Simulation summary

- L12 TiPd3 [Pm-3m]: PBEsol (remark: without LO-TO splitting) highest zone-center phonon frequency 219 cm-1
- ordered WSe₁.₂₅Te₀.₇₅ [P3m1], (0001) plane strained biaxially by -1.5%: LDA calculated smallest direct gap 0.830 eV
- TaWN₂ [P-3m1]: PBEsol calculated band gap 0.0 eV
- Sn₂SbTaO₆ [Pmm2]: PBEsol volume 15 Å³/atom
- MnPtSTe [R3m]: rev-vdW-DF2 density 7.898 g/cm³, mean distance to the nearest neighbour 2.369 Å, lattice constant a 3.975 Å, lattice constant c 18.89 Å, mean distance from the Mn site to its 7 nearest neighbours 2.600 Å
- HgCs₂S₂ [Pbam], (010) plane strained biaxially by -2.4%: PBEsol volume 35 Å³/atom
- Ba2RuNbO6 [P4/mmm], +1% uniaxial strain along [110]: r2SCAN volume 13 Å³/atom
- SiC [Cm]: r2SCAN lattice constant a 11.37 Å, lattice constant b 3.093 Å, lattice constant c 5.071 Å, density 3.016 g/cm³, mean distance to the nearest neighbour 1.809 Å, β of the conventional cell 98.14 °; vs lab value: SiC (α (hexagonal), P63mc): density 3.21 g/cm³
- CO₂ [Fm-3m]: PBE density of states within about 0.2 eV of the Fermi level 0.725 states/eV per atom, mean Fermi velocity 3.759 10⁵ m/s, energy relative to the P41212 structure 3114 meV/atom
- In₃As₂Sb [I-4m2]: PBEsol lattice constant a 4.426 Å, lattice constant c 18.57 Å, density 5.624 g/cm³, mean distance to the nearest neighbour 2.681 Å
- CdScS2Cl [P2/m]: PBE (remark: doubtful) mean electron effective mass 0.30 m_e
- SnSSe, sheet: r2SCAN calculated smallest direct gap 1.351 eV
- rock-salt CdTe: PBE volume 29 Å³/atom; vs lab value: CdTe (F-43m): volume 34.01 Å³/atom (diffraction)
- MnTl₂C₂O₆ [R-3]: PBE+U lattice constant a 5.111 Å, lattice constant c 25.30 Å
- Al₆P₅As [P3m1], at p = 2 GPa: rSCAN hole mass (harmonic mean over directions) 0.412 m_e
- Ta₆CN₂ [P312], (10-10) plane strained biaxially by +0.8%: PET-OMAD-S (machine-learned potential) volume 13 Å³/atom
- ordered In₀.₂Al₀.₈P₀.₅Sb₀.₅ [Cm], +3% uniaxial deformation along [010]: r2SCAN hole mass (harmonic mean over directions) 0.351 m_e, energy relative to the unstrained cell 6.767 meV/atom, uniaxial stress, positive in tension 2.785 GPa
- SnGaB₂ [R-3m], at p = 7.5 GPa: LDA calculated band gap 0.0 eV
- Mn₂AsBr [R3m]: rev-vdW-DF2 density of states within about 0.2 eV of the Fermi level 0.523 states/eV per atom, mean Fermi velocity 2.450 10⁵ m/s, largest spin moment on one atom 3.187 μB
- VCu₂SiO₅ [P2₁]: PBE+U lattice constant a 4.268 Å, lattice constant b 6.863 Å, lattice constant c 6.782 Å, β of the conventional cell 91.80 °
- Co₂Fe₂ZrY [Imm2]: PBEsol net magnetic moment 0.8 μB/atom
- Ge₃Si₂C [P3m1], (11-20) plane strained biaxially by -1%: PET-OMat-S (machine-learned potential) volume 18 Å³/atom
- full-Heusler GaZrCo₂ [Fm-3m]: MACE-MPA-0 (machine-learned potential) shear modulus (Hill average) 75.53 GPa, Young's modulus (Hill average) 198.2 GPa, elastic constant C11 238.7 GPa, elastic constant C12 144.8 GPa, elastic constant C44 103.9 GPa, Poisson's ratio (Hill average) 0.312
- ordered Mg₀.₆Zn₀.₄O [Immm]: PBEsol calculated band gap 2.6 eV
- AlCuCl₄ [Cmmm]: LDA volume 19 Å³/atom; vs lab value: AlCuCl4 (Pna21): volume 25.06 Å³/atom (293 K, diffraction)
- Ta2GeSi3 [Amm2]: LAK calculated band gap 0.0 eV; vs lab value: TaGe0.5Si1.5 (alloy): band gap 0 eV (metallic, no gap)
- WAs₂ [C2/m], (010) plane strained biaxially by -0.8%: PBE volume 17 Å³/atom
- SnSi₅C₆ [P3m1], +1.5% uniaxial deformation along [11-20]: PBE calculated band gap 0.6 eV
- Cu₂AgCo [Pmm2], +0.8% uniaxial deformation along [001]: AM05 net magnetic moment 0.4 μB/atom
- C15 W₂Zr, ε_biax = -3.6% in the (001) plane, all other strains zero: PW91 density of states within about 0.2 eV of the Fermi level 0.455 states/eV per atom, energy relative to the unstrained cell 81.25 meV/atom, mean in-plane stress, positive in tension -21.02 GPa
- CsCl-type ErZn: PET-OMat-S (machine-learned potential) volume 22 Å³/atom
- ordered PtGe₀.₅Si₀.₅ [Cm]: PET-OMat-S (machine-learned potential) (remark: without LO-TO splitting) highest zone-center phonon frequency 379 cm-1